* Zn3MoO5 in P3: DFT (r2SCAN) computed minimum direct energy gap 0.31 eV
* CaAs2O6 in P-31m: hybrid DFT (HSE06) computed minimum direct energy gap 6.09 eV
* ZrO2 in C2/c: hybrid DFT (HSE06) computed minimum direct energy gap 5.77 eV, computed band-gap energy (incl. SOC) 5.77 eV [measured: ZrO2 (monoclinic, P21/c): smallest direct gap = 5.3 eV (electron energy loss spectroscopy); ZrO2 (phase not stated): band gap = 5.8 eV (indirect)]
* CuInAsO5 in Pbam: r2SCAN+rVV10 computed minimum direct energy gap 1.37 eV
* CsLiMgH4 in R3m: DFT (r2SCAN) computed minimum direct energy gap 3.60 eV
* Al2SeO6 in P4_2/mnm: hybrid DFT (HSE06) computed minimum direct energy gap 3.77 eV, ρ 4.80 g/cc, formation energy with respect to competing phases 58 meV per atom
* FeIn2AlO6 in P-6m2: hybrid DFT (HSE06) computed minimum direct energy gap 3.21 eV, ρ 6.01 g/cc, formation energy with respect to competing phases 26 meV per atom
* Mn3Fe9O16 in P2: hybrid DFT (HSE06) computed minimum direct energy gap 1.50 eV, ρ 5.06 g/cc, formation energy with respect to competing phases 19 meV per atom
* Cu4Mn3FeIn8O20 in Pm: r2SCAN+U computed minimum direct energy gap 1.30 eV
* Hf2SiN4 in P-3m1: DFT (r2SCAN) computed minimum direct energy gap 2.10 eV
* PbGe2O6 in P2_12_12: hybrid DFT (HSE06) computed minimum direct energy gap 1.92 eV
* Rh2ZrS5 in P-1: r2SCAN+rVV10 computed minimum direct energy gap 0.14 eV
* Cu2RhIrRe2S8 in I-42m: hybrid DFT (HSE06) computed minimum direct energy gap 1.26 eV, computed band-gap energy (incl. SOC) 1.08 eV, ρ 7.49 g/cc, formation energy with respect to competing phases -18 meV per atom
* Zn2InRuO6 in R3: hybrid DFT (HSE06) computed minimum direct energy gap 2.45 eV
* Y2O2(CN2) in P-3m1: hybrid DFT (HSE06) computed minimum direct energy gap 5.20 eV
* RhVS3 in Pnma: r2SCAN+rVV10 computed minimum direct energy gap 0.50 eV
* Mn3ReO8 in P-3m1: DFT (r2SCAN) computed minimum direct energy gap 0.06 eV
* BiNbO4 in C2/c: hybrid DFT (HSE06) computed minimum direct energy gap 3.82 eV [measured: BiNbO4 (P-1): band gap = 3.36 eV (powder, diffuse reflectance)]
* Ga2GeO5 in Pnnm: hybrid DFT (HSE06) computed minimum direct energy gap 4.48 eV, computed band-gap energy (incl. SOC) 4.48 eV
* ZnGa2S4 in P-3m1: hybrid DFT (HSE06) computed minimum direct energy gap 0.93 eV
* C2OF6 in C2: hybrid DFT (HSE06) computed minimum direct energy gap 10.94 eV
* ordered BiTe0.5Se2.5 in P1: r2SCAN+rVV10 computed minimum direct energy gap 0.49 eV
* Na3TbHfO5 in P21/c: DFT (r2SCAN) (remark: 4f levels left out) computed minimum direct energy gap 5.04 eV
* Co2FeOsO6 in R3: r2SCAN+U computed minimum direct energy gap 1.55 eV
* ScCrS3 in P6_322: hybrid DFT (HSE06) computed minimum direct energy gap 1.98 eV
* GdRuO4 in P-1: hybrid DFT (HSE06) computed minimum direct energy gap 1.90 eV, computed band-gap energy (incl. SOC) 1.85 eV
* LiZn2ScS4 in R3m: hybrid DFT (HSE06) computed minimum direct energy gap 3.05 eV
* CuTaO3 in R-3c: hybrid DFT (HSE06) computed minimum direct energy gap 2.16 eV, computed band-gap energy (incl. SOC) 2.07 eV [measured: band gap = 2.23 eV (powder, diffuse reflectance)]
* SrO2 in P-6m2: hybrid DFT (HSE06) computed minimum direct energy gap 4.57 eV, computed band-gap energy (incl. SOC) 3.73 eV
* ScSnSbS5 in P21/m: HSE06+D3 computed minimum direct energy gap 1.64 eV, ρ 4.20 g/cc
* Mn6MoO12 in R-3: hybrid DFT (HSE06) computed minimum direct energy gap 2.32 eV
* AlTa3N6 in C2/m: r2SCAN+rVV10 computed minimum direct energy gap 1.62 eV